[rev-vdW-DF2] LuMnO3 (space group P63cm): elastic constant C33 = 346 GPa, elastic constant C44 = 94.8 GPa, elastic constant C66 = 55.0 GPa
[RPBE] hcp Tb (space group P6_3/mmc): elastic constant C33 = 76.2 GPa, elastic constant C44 = 23.1 GPa, elastic constant C66 = 23.4 GPa; vs measured: C33 73.3 GPa (295 K, measured values compiled by Hearmon), C44 21.75 GPa (α, close-packed hexagonal, single crystal, 300 K)